Task: estimate the BLYP result for lacunar spinel Mo₄AlS₈ (space group F4̄3m).
Answer: total magnetic moment per atom 0.03 Bohr magnetons per atom

Task: estimate the DFT-PBEsol result for HfSnP₂Cl₂ (space group Pm).
Answer: DOS within ~0.2 eV of EF 0.418 states/eV per atom

Task: estimate the DFT-PBEsol result for W₂CrO₉ (space group P4/mmm) (using the W₂MoO₉ cell parameters).
Answer: DOS within ~0.4 eV of EF 0.397 states/eV per atom, DOS spin polarization near EF -14.56 % and highest spin moment of any atom 0.173 μ_B

Task: estimate the PW91 result for ilmenite zinc metastannate (remark: doubtful: it includes the strain energy of another functional's geometry).
Answer: relative energy E_rel (reference: R32 structure) -5.67 meV per atom

Task: estimate the PBE+D3(BJ) result for VSnSe₄ (space group P3m1).
Answer: DOS within ~0.2 eV of EF 0.422 states/eV per atom, DOS spin polarization near EF 70.47 % and highest spin moment of any atom 1.270 μ_B

Q: What does DFT-PBEsol give for Ga₃AlN₃Sb (space group P3m1)?
A: The mean atomic volume is 14.8 Å3/atom.

Q: What does SevenNet-l3i5 (machine-learned potential) give for NaBeAs (space group P6₃/mmc)?
A: The mean atomic volume is 19.1 Å3/atom.
In experiments on NaBeAs (P63/mmc), the volume is 18.85 Å³/atom (diffraction).

Task: estimate the DFT (LDA) result for VZrSe₄ (space group P6̄m2) (using the VReSe₄ cell parameters).
Answer: total magnetic moment per atom 0.09 Bohr magnetons per atom

Q: What does DFT-PBE give for LiAgClBr (space group P4/mmm) ((100) in-plane biaxial strain of +2.4%, no out-of-plane cell relaxation)?
A: The mean nearest-neighbour (NN) spacing is 2.831 Å, the min. Li–1NN distance is 2.831 Å and the longest Li bond length in the first coordination shell is 2.870 Å.

Task: estimate the DFT-PBE result for YAl3Te4 (space group I422).
Answer: DOS within ~0.2 eV of EF 0.547 states/eV per atom

Q: What does DFT-r2SCAN give for SnSi3 (space group Cmcm)?
A: The mean atomic volume is 23.4 Å3/atom.

Task: estimate the RPBE result for Sr2TiSnO6 (space group P4mm) (+1.5% biaxial strain in the (001) plane).
Answer: conduction-band effective mass 2.98 m_e

Task: estimate the PET-OMat-S (machine-learned potential) result for HfNbNi₂ (space group P4/mmm).
Answer: lowest optical phonon frequency at Γ (imaginary shown as negative) 92.71 1/cm

Q: What does rev-vdW-DF2 give for SnCl4 (space group P2/c)?
A: The mean atomic volume is 27.2 Å3/atom.

Q: What does DFT-PBE give for AuGaSSe (space group R3m)?
A: The heat of formation is -0.15 eV atom⁻¹.

Task: estimate the DFT-PBEsol result for Be3ZnO4 (space group Amm2) (+1.2% shear strain between [001] and [010]).
Answer: hole effective mass (harmonic mean over directions) 1.323 m_e, E_strain 0.197 meV per atom and τ 0.609 GPa

Task: estimate the DFT-r2SCAN result for hafnium trialuminide (space group Pm3̄m) (using the HfRh₃ cell parameters).
Answer: DOS within ~0.2 eV of EF 0.378 states/eV per atom

Q: What does HSEsol give for Y2ScAsN4 (space group Pmm2) (at 2 GPa) (remark: doubtful: the step to a band edge, which was taken from another method's bands, may not hold here)?
A: The calculated band gap is 0.65 eV.

Q: What does r2SCAN+D3(BJ) give for 1T-titanium diselenide (at 3 GPa)?
A: The lattice parameter a is 3.492 Å, the unit cell dimension c is 5.788 Å, the calculated density is 5.591 g/cm³ and the mean nearest-neighbour (NN) spacing is 2.527 Å.
In the lab, TiSe2 (1T, P-3m1) at ambient pressure shows a = 3.54, c = 6.01 Å. In the lab, TiSe2 (hexagonal, P-3m1) at ambient pressure shows a density of 5.26 g/cm³.

Q: What does DFT-PBE give for B₃PSb₂ (space group I4̄m2)?
A: The heat of formation is 0.26 eV atom⁻¹.

Task: estimate the DFT-PBE result for GaAlO3 (space group P21).
Answer: calculated smallest valence-to-conduction band gap at the same k-point 3.161 eV
Experiment gives GaAlO3 (alloy, R-3c) a band gap of 6.45 eV (film, XPS energy-loss onset).

Q: What does rSCAN give for CuPt-ordered InGaSb₂ (remark: doubtful: so small a gap may close between the k-points)?
A: The calculated band gap is 0.05 eV.
Experiment gives Ga0.5In0.5Sb (alloy, F-43m) a band gap of 0.34 eV.

Q: What does DFT-PBEsol give for high cristobalite (silicon dioxide) (uniaxial [001] strain of +2.4%) (remark: doubtful)?
A: The hole effective mass (harmonic mean over directions) is 1.375 m_e.

Task: estimate the EAM (force field) result for CoCuAl₃ (space group P3m1) (+2% equibiaxial strain in (112̄0)).
Answer: mean atomic volume 15.9 Å3/atom

Task: estimate the rev-vdW-DF2 result for Mg₂Mn₂SSeTe₂ (space group P4mm) (using the Mg₂Zn₂SSeTe₂ cell parameters).
Answer: mean nearest-neighbour (NN) spacing 2.635 Å and d_avg (Mn site to first-shell neighbours) 2.736 Å

Task: estimate the DFT-PBEsol result for LaCeAl2Sn2 (space group P-6m2).
Answer: total magnetic moment per atom 0.17 Bohr magnetons per atom

Task: estimate the DFT-PBE result for a sheet of TaS2 (-0.75% biaxial strain in its plane).
Answer: work function Φ 5.95 eV

Task: estimate the DFT-PBEsol result for Cs₂PbCdCl₆ (space group P4/mmm).
Answer: lattice parameter a 5.474 Å, unit cell dimension c 10.69 Å, calculated density 4.138 g/cm³, mean nearest-neighbour (NN) spacing 2.859 Å, min. Cl–1NN distance 2.507 Å and longest Cl bond length in the first coordination shell 2.737 Å

Q: What does DFT-PBE give for hcp titanium?
A: The mean atomic volume is 17.3 Å3/atom.
Experiment gives it a volume of 17.64 Å³/atom (diffraction).

Task: estimate the EAM (force field) result for tetrataenite (NiFe).
Answer: mean atomic volume 10.3 Å3/atom
Experimentally, it has a volume of 11.49 Å³/atom (diffraction).

Task: estimate the DFT-PBE result for tetragonal perovskite strontium stannate.
Answer: relative energy E_rel (reference: Pm3̄m structure) -32.83 meV per atom

Task: estimate the DFT-PBE result for GeSiN₂O (space group Cm).
Answer: mean atomic volume 13.2 Å3/atom